Simulation summary

PET-MAD-S 1.6 (machine-learned potential) predicts that PbTlPt5 [No. 123] has a ΔH_f of -0.04 eV atom⁻¹.

PET-OMat-S (machine-learned potential) gives In2GaSbAs2 [Cm] a Debye temperature (elastic) of 233.9 K.

LDA predicts that rocksalt hafnium nitride has a bulk elastic modulus of 303 GPa. As measured, HfN (Fm-3m) has a bulk modulus of 260 GPa.

GGA-PBEsol gives wurtzite cadmium sulfide (+2.4% biaxial strain in the (0001) plane, other dimensions held) a total energy per atom referenced to zero strain of 10.63 meV atom⁻¹ and a mean in-plane stress σ_∥ (positive = tensile) of 3.023 GPa.

WC predicts that GaCu3N [No. 221] has a density of states N(E) averaged over approximately E_F ± 0.2 eV of 0.374 states/eV per atom.

GGA-PBE predicts that TaBa2ScO6 [No. 25] has a ρ of 6.891 g/cm³, a mean distance to the closest neighbouring atom of 2.170 Å, an a-axis length of 4.126 Å, a unit-cell edge length b of 8.378 Å, a lattice parameter c of 4.159 Å and a ⟨d⟩ from the Ba site to its 6 NNs of 2.846 Å.

PET-MAD-S 1.6 (machine-learned potential) gives TaSbO5 [No. 63] (at 6 GPa) a volume per atom of 16.8 Å3/atom.

r²SCAN gives YAlS3 [R-3c] (at 2.5 GPa) a calculated energy gap of 1.81 eV.

GGA-PBEsol predicts that defect chalcopyrite mercury thiogallate has a calculated lowest direct band-gap energy E_dir of 1.621 eV. In the lab, it shows a smallest direct gap of 2.84 eV (thiogallate, 300 K, optical).

GGA-PBEsol predicts that strontium aluminum tantalate (Sr2AlTaO6) [No. 123] has a ρ of 6.627 g/cm³, a mean distance to the closest neighbouring atom of 2.079 Å, an a-axis length of 3.925 Å, a lattice parameter c of 7.795 Å and a ⟨d⟩ from the Al site to its 6 NNs of 1.954 Å.

GGA-PBEsol predicts that ordered Hf0.5Zr0.5O2 [No. 115] (-0.8% biaxial strain in the (110) plane) has an out-of-plane strain normal to (110) of 0.326 %.

MACE-MPA-0 (machine-learned potential) predicts that GaRbTe2 [No. 194] has a lowest zone-center optical phonon frequency (negative if imaginary) of 25.15 cm⁻¹.

rigid-ion Morse (force field) gives ordered Ba0.5Ca0.5SnO3 [No. 6] (remark: doubtful) a lowest zone-center optical phonon frequency (negative if imaginary) of 17.64 cm⁻¹.

MACE-MPA-0 (machine-learned potential) predicts that Ti2AlCuO6 [No. 146] (+2.4% biaxial strain in the (0001) plane) has a volume per atom of 10.4 Å3/atom.

SevenNet-0 (machine-learned potential) predicts that CrHf2Ta3Sb2 [No. 6] has a volume per atom of 19.0 Å3/atom.

PBE+D3(BJ) predicts that ordered In0.5Ga0.5S [No. 187] has a ρ of 4.364 g/cm³, a mean distance to the closest neighbouring atom of 2.441 Å, an a-axis length of 3.729 Å, a lattice parameter c of 15.71 Å and a ⟨d⟩ from the S site to its 3 NNs of 2.441 Å.